Calculated properties

formula, space group, method, volume [A^3/atom], observed
Sr2BN2F, Pnma, r2SCAN meta-GGA, 16.4, volume = 16.40 Å³/atom (diffraction)
cristobalite-like GeSe2, I-42d, r2SCAN+rVV10, 27.0, -
NaIrF5, C2/c, r2SCAN meta-GGA, 14.7, -
Sr2Nb2O7, Cmc21, HSEsol, 13.5, volume = 13.58 Å³/atom (diffraction)
Ruddlesden–Popper Sr3V2O7, I4/mmm, r2SCANh, 12.5, -
Ag2CdGeSe4, I-4, HSE06 hybrid DFT, 26.7, -
Ti4Os5Al, P4/mmm, r2SCAN meta-GGA, 14.4, -
PbAl2O5, Cmcm, r2SCAN meta-GGA, 11.6, -
Ni5CoS8, F-43m, r2SCAN meta-GGA, 15.1, -
KZn2(HPO4)(PO4), P-1, r2SCAN meta-GGA, 14.3, -
MnCo3, Pmmn, r2SCAN meta-GGA, 11.6, -
La4CoO8, Cmmm, r2SCAN+U, 13.8, -